DFT results

Task: estimate the HSE06 hybrid DFT result for a sheet of 1T-HfS2 (space group P-3m1) (3 layers).
Answer: ionization energy 6.88 eV

Q: What does HSE06@PBE give for a (100)-oriented surface of SnSi₃ (space group #31) (4.0 Å film, hydrogen-capped)?
A: The ionization energy is 5.40 eV.

Q: What does LAK give for the (110) surface of Na2PS3 (space group C2/m) (16.7 Å film)?
A: The ionization energy is 5.34 eV.

Q: What does revTPSS give for a (010)-oriented surface of Sc₃InAlN₅ (space group #44) (6.7 Å film)?
A: The ionization energy is 3.88 eV.

Task: estimate the HSE06@PBE result for a (110) film of InP (about 12 Å thick, with As for the outermost P).
Answer: ionization energy 5.29 eV

Task: estimate the DFT (PBEsol) result for the (110) surface of chalcopyrite CdSnAs2 (space group I-42d) (6.5 Å film).
Answer: ionization energy 4.98 eV

Q: What does DFT (PBEsol) give for a sheet of Sn5GeS3Se3 (remark: doubtful)?
A: The ionization energy is 4.41 eV.

Task: estimate the DFT (PBE) result for a (001)-oriented surface of ZrTiO₄ (space group #4) (5.1 Å film).
Answer: ionization energy 4.50 eV

Task: estimate the PW91 result for the (110) surface of tetragonal zircon BiVO4 (space group I41/amd) (10.3 Å film).
Answer: ionization energy 7.61 eV

Task: estimate the PBEsol+D3(BJ) result for a (101) film of Bi₂O₂Te (about 8 Å thick (on the ordered crystal's own axes)).
Answer: ionization energy 4.14 eV

Task: estimate the DFT (PBE) result for the (010) surface of Cd2SnO4 (space group Pbam) (10.0 Å film).
Answer: ionization energy 5.92 eV

Q: What does HSE06@PBE give for the (010) surface of Ga2AlPAs2 (space group Imm2) (18.0 Å film)?
A: The ionization energy is 5.51 eV.

Q: What does PBEsol+D3(BJ) give for a (100)-oriented surface of HgZnF₄ (space group #65) (14.0 Å film)?
A: The ionization energy is 7.85 eV.

Q: What does DFT (PBE) give for a (0001)-oriented surface of beta-Si₃N₄ (5.8 Å film)?
A: The ionization energy is 6.19 eV.

Q: What does HSE06@PBE give for a (112̄0)-oriented surface of wurtzite ZnTe (space group #186) (8.5 Å film)?
A: The ionization energy is 5.80 eV.
As measured, ZnTe (cubic) has an ionisation energy of 5.76 eV (298 K, photoelectric threshold).

Task: estimate the DFT-LDA result for a (112̄0)-oriented surface of InGaAlP₃ (space group #156) (4.0 Å film).
Answer: ionization energy 5.81 eV

Task: estimate the revPBE result for a (110)-oriented surface of Cd₂SSe (space group #123) (11.0 Å film).
Answer: ionization energy 4.98 eV

Task: estimate the DFT (PBEsol) result for a (010)-oriented surface of In₂GaP₃ (space group #44) (18.2 Å film).
Answer: ionization energy 5.07 eV

Task: estimate the DFT (PBEsol) result for a (112̄0)-oriented surface of ScInN₂ (space group #156) (5.3 Å film).
Answer: ionization energy 4.48 eV

Task: estimate the r2SCAN meta-GGA result for a (112̄0)-oriented surface of MgPbSeTe (space group #160) (6.4 Å film).
Answer: ionization energy 4.79 eV

Task: estimate the HSE06 hybrid DFT result for a sheet of rhombohedral BiI3 (space group R-3) (2 layers).
Answer: ionization energy 6.95 eV
In experiments on BiI3 (R-3), the ionisation energy is 6 eV (film, ultraviolet photoelectron spectroscopy).

Task: estimate the rev-vdW-DF2 result for a sheet of Ni₂Cl₃Br (space group #12) (2 layers).
Answer: ionization energy 6.35 eV

Q: What does HSE06@PBE give for a (110)-oriented surface of Al₂PAs (space group #31) (10.2 Å film)?
A: The ionization energy is 5.93 eV.

Task: estimate the DFT (PBEsol) result for the (101) surface of NaInTe2 (space group I4/mcm) (8.1 Å film).
Answer: ionization energy 4.96 eV

Task: estimate the PBEsol+D3(BJ) result for a sheet of BiSbTe₃ (space group #11) (2 layers).
Answer: ionization energy 4.71 eV

Task: estimate the DFT (PBE) result for the (010) surface of SnSi2Ge3 (space group Imm2) (6.1 Å film, hydrogen-capped).
Answer: ionization energy 4.33 eV

Task: estimate the DFT (PBE) result for the (110) surface of rock-salt PbTe (space group Fm-3m) (9.3 Å film).
Answer: ionization energy 4.79 eV
Experimentally, PbTe (Fm-3m) has an ionisation energy of 5 eV (photoemission threshold).

Task: estimate the HSE06 hybrid DFT result for a sheet of monoclinic InSe (space group C2/m) (4 layers).
Answer: ionization energy 5.86 eV

Task: estimate the HSE06 hybrid DFT result for a (101̄0)-oriented surface of wurtzite CdTe (16.2 Å film).
Answer: ionization energy 5.80 eV
As measured, CdTe (phase not stated) has an ionisation energy of 5.78 eV (p-type, quoted as hole affinity).

Q: What does DFT-LDA give for a (110)-oriented surface of ZrPtSi (space group #216) (10.7 Å film)?
A: The ionization energy is 4.10 eV.

Task: estimate the DFT-LDA result for a sheet of WSeTe (space group #186) (2 layers) (remark: doubtful).
Answer: ionization energy 5.30 eV

Q: What does WC give for a (010)-oriented surface of SnGeS₂ (space group #8) (7.7 Å film)?
A: The ionization energy is 4.50 eV.